Calculated properties

MACE-MPA-0 (machine-learned potential) gives tetragonal platinum germanide PtGe4 (space group P4/nbm, no. 125) (remark: without LO-TO splitting) a highest optical phonon frequency at Γ of 168 1/cm.
PBE+D3(BJ) gives hexagonal WHfSe2Te2 (space group P-6m2, no. 187) (remark: without LO-TO splitting) a highest optical phonon frequency at Γ of 295 1/cm.
DFT-PBEsol predicts that monoclinic CaBrCl (space group P2/m, no. 10) (+1.2% (001) biaxial strain) (remark: without LO-TO splitting) has a highest optical phonon frequency at Γ of 230 1/cm.
DFT-PBE gives trigonal Ge7C (space group P3m1, no. 156) (remark: without LO-TO splitting) a highest optical phonon frequency at Γ of 593 1/cm.
PET-MAD-S 1.6 (machine-learned potential) predicts that ZrPtGe (space group F-43m) (remark: without LO-TO splitting) has a highest optical phonon frequency at Γ of 204 1/cm.
DFT-PBE predicts that tetragonal potassium niobium oxide K3NbO8 (space group I-42m, no. 121) (same cell size and shape as Rb3NbO8) (remark: without LO-TO splitting) has a highest optical phonon frequency at Γ of 875 1/cm. When unstrained K3NbO8 (I-42m) is measured, the highest zone-centre phonon is 840 cm⁻¹ (powder, room-temperature Raman).
DFT (r2SCAN) gives orthorhombic calcium iodide CaI2 (space group Pnnm, no. 58) (remark: without LO-TO splitting) a highest optical phonon frequency at Γ of 191 1/cm.
DFT-PBE gives orthorhombic Sn2GeSi (space group Pmm2, no. 25) (remark: without LO-TO splitting) a highest optical phonon frequency at Γ of 330 1/cm.
MACE-MPA-0 (machine-learned potential) predicts that orthorhombic Cu2Ta2P3Cl3 (space group Amm2, no. 38) (remark: without LO-TO splitting) has a highest optical phonon frequency at Γ of 332 1/cm.
MACE-MPA-0 (machine-learned potential) predicts that SnSiO4 (space group Cmmm) (remark: without LO-TO splitting) has a highest optical phonon frequency at Γ of 816 1/cm.
MACE-MPA-0+D3(BJ) (machine-learned potential) gives rhombohedral PbSiAs2 (space group R3m, no. 160) (biaxially strained by +1.5% in the (0001) plane, cell otherwise fixed) (remark: without LO-TO splitting) a highest optical phonon frequency at Γ of 373 1/cm.
SevenNet-0 (machine-learned potential) predicts that orthorhombic TiSiO4 (space group C222_1, no. 20) (remark: without LO-TO splitting) has a highest optical phonon frequency at Γ of 1141 1/cm.
DFT-PBE gives BiSbO4 (space group Cmmm) (remark: doubtful; without LO-TO splitting) a highest optical phonon frequency at Γ of 664 1/cm. Experimentally, BiSbO4 (C2/c) has a highest zone-centre phonon of 783 cm⁻¹ (powder, Raman).
DFT-PBEsol predicts that MgSrO4 (space group I422) (remark: without LO-TO splitting) has a highest optical phonon frequency at Γ of 886 1/cm.
DFT-PBEsol predicts that a nanosheet of indium sulfide InS (remark: without LO-TO splitting) has a highest optical phonon frequency at Γ of 290 1/cm.
DFT-PBEsol gives tetragonal Sn2GePb (space group P-4m2, no. 115) (remark: without LO-TO splitting) a highest optical phonon frequency at Γ of 200 1/cm.